First-principles data

The (101) surface of GdCo2B2 [I4/mmm] (9.9 Å film) was studied in PBEsol+U, where its calculated band gap equals 0.00 eV. Within DFT-HSE06, LiAlSe2 [P-4m2, No. 115] is found to have a calculated band gap of 3.26 eV. Experiment gives LiAlSe2 (Pna21) a band gap of 3.6 eV (powder, optical band gap). Cu2HPS4 [P1, No. 1] was studied in DFT-HSE06, where its calculated band gap equals 2.50 eV. Within DFT-HSE06, the (010) surface of Sc2InN3 [Pmmn, No. 59] (4.5 Å thick film) is found to have a calculated band gap of 2.38 eV. A slab cut parallel to the (100) plane of CaMgGa2Al (roughly 11 Å in thickness, outermost Al sites occupied by Ge) was studied in HISS, where its calculated band gap equals 0.00 eV. The (100) surface of BaRuIrGe2 [I-4m2, No. 119] (8.5 Å thick film) was studied in HISS, where its calculated band gap equals 0.24 eV. The (0001) surface of U2N3 [P-3m1] (11.3 Å film) was studied in PBEsol+SOC, where its calculated band gap equals 0.00 eV. Zr5TaZn4 [P4/mmm, No. 123] was studied in DFT-HSE06, where its calculated band gap equals 0.00 eV. Within HSE06+D3, NaTaBr6 [C2/m, No. 12] is found to have a calculated band gap of 2.93 eV. The (100) surface of KAu3Sn3 [Pmmn] (4.7 Å film) was studied in HSE12s (remark: doubtful: the gap is so narrow that the bands may be crossed or inverted), where its calculated band gap equals 0.10 eV. Ti2Nb [I4/mmm] was studied in DFT-HSE06, where its calculated band gap equals 0.00 eV. Experiment gives Ti2Nb (phase not stated) a band gap of 0 eV (a metal, no gap). The (110) surface of HfTi2C2N [I4mm] (8.8 Å film) was studied in DFT-HSE06, where its calculated band gap equals 0.00 eV.